## Si4C3Ge (space group P-43m), P substituting for Si, 1 in 32
DFT-PBE results
D(E) averaged from about 0.4 eV below to about 0.4 eV above EF: 0.080 states/eV per atom

## TaMo₃S₈ (space group P-6m2), Br substitutional on S (site 3 of 4), 1 in 24
DFT (LDA) results
D(E) averaged from about 0.4 eV below to about 0.4 eV above EF: 0.326 states/eV per atom

## HfZr₂TiN₄ (space group Pmm2), Bi substitutional on Zr (site 2 of 2), 12.5% Bi
DFT-PBE results
D(E) averaged from about 0.4 eV below to about 0.4 eV above EF: 0.351 states/eV per atom

## Pd₂SbHg (space group Fm-3m)
DFT (LDA) results
D(E) averaged from about 0.4 eV below to about 0.4 eV above EF: 0.344 states/eV per atom

## AgAu (space group P4/mmm)
WC results
D(E) averaged from about 0.4 eV below to about 0.4 eV above EF: 0.258 states/eV per atom
shear modulus (VRH average): 38.97 GPa
aggregate Young's modulus Y (VRH): 108.0 GPa
alloy formation energy referenced to the Fm-3m phases of gold and silver: -57.43 meV/atom

## TiMoS₂Se₂ (space group P3m1), As substitutional on S (next to 3 Mo), 25% As
rev-vdW-DF2 results
D(E) averaged from about 0.4 eV below to about 0.4 eV above EF: 0.509 states/eV per atom

## La2Pd2Cd (space group P4/mbm), neutral Pd interstitial, 30-atom cell
DFT (r2SCAN) results
D(E) averaged from about 0.4 eV below to about 0.4 eV above EF: 0.571 states/eV per atom

## MgMn₆Sn₆ (space group P6/mmm)
DFT (LDA) results
D(E) averaged from about 0.4 eV below to about 0.4 eV above EF: 0.778 states/eV per atom
spin polarization near the Fermi level: -22.69 %
maximum site-projected spin moment: 2.477 μB
lab value: ordered moment 2.32 μB (powder, for Mn, 2 K, neutron diffraction)

## CaCu₂Si₂ (space group I4/mmm), Ge substitutional on Si, 10% Ge
DFT-PBE results
D(E) averaged from about 0.4 eV below to about 0.4 eV above EF: 0.317 states/eV per atom

## Ba₂TiNbO₆ (space group Cmmm), F substitutional on O (next to 2 Ti), 1 in 18
DFT (r2SCAN) results
D(E) averaged from about 0.4 eV below to about 0.4 eV above EF: 0.259 states/eV per atom

## FeCoNi₂B₄ (space group Pm)
DFT-PBE results
remark: doubtful: the average over energy may be far from the value at the Fermi level itself, and can even change the other way
D(E) averaged from about 0.4 eV below to about 0.4 eV above EF: 0.392 states/eV per atom

## C15 ZrMo₂
r²SCAN+rVV10 results
D(E) averaged from about 0.4 eV below to about 0.4 eV above EF: 0.560 states/eV per atom

## α-tantalum hemicarbide (space group P-3m1), vanadium substitutional on Ta, 1 in 18
DFT-PBE results
D(E) averaged from about 0.4 eV below to about 0.4 eV above EF: 0.293 states/eV per atom

## Ni₂CuTe₄ (space group Fd-3m)
DFT-PBE results
D(E) averaged from about 0.4 eV below to about 0.4 eV above EF: 0.628 states/eV per atom

## CoRu (space group P4/mmm)
DFT (r2SCAN) results
D(E) averaged from about 0.4 eV below to about 0.4 eV above EF: 1.187 states/eV per atom
spin polarization near the Fermi level: -18.17 %

## TaW₂Si₆ (space group C2/m)
r²SCAN+D3(BJ)-ATM results
D(E) averaged from about 0.4 eV below to about 0.4 eV above EF: 0.212 states/eV per atom

## Nb₃W₃C₅ (space group Cm), Sc substitutional on Nb (site 1 of 2), 16.7% Sc
DFT (r2SCAN) results
D(E) averaged from about 0.4 eV below to about 0.4 eV above EF: 0.342 states/eV per atom

## tricobalt tetrasulfide (space group Fd-3m)
DFT (LDA) results
D(E) averaged from about 0.4 eV below to about 0.4 eV above EF: 0.578 states/eV per atom

## MoSi₄C₅ (space group R3m), neutral C vacancy defect (site 4 of 5), 40-atom cell
GFN1-xTB (tight binding) results
D(E) averaged from about 0.4 eV below to about 0.4 eV above EF: 0.289 states/eV per atom

## TiVO₄ (space group Cmmm), neutral O vacancy defect (next to 2 Ti and 1 V), 24-atom cell
WC results
D(E) averaged from about 0.4 eV below to about 0.4 eV above EF: 0.461 states/eV per atom
spin polarization near the Fermi level: 84.64 %
total spin magnetic moment of the cell: 5.916 μB
maximum site-projected spin moment: 1.353 μB

## TaIrCo2 (space group P4/mmm), neutral Ta vacancy, 32-atom cell
DFT (r2SCAN) results
D(E) averaged from about 0.4 eV below to about 0.4 eV above EF: 0.905 states/eV per atom

## GeCSi₆ (space group Cm)
GFN1-xTB (tight binding) results
D(E) averaged from about 0.4 eV below to about 0.4 eV above EF: 0.106 states/eV per atom

## YRu₂Si₂ (space group I4/mmm), neutral Ru vacancy defect, 25-atom cell
rev-vdW-DF2 results
D(E) averaged from about 0.4 eV below to about 0.4 eV above EF: 0.538 states/eV per atom

## Ta₂NbWO₈ (space group Pmmm)
DFT (LDA) results
D(E) averaged from about 0.4 eV below to about 0.4 eV above EF: 0.420 states/eV per atom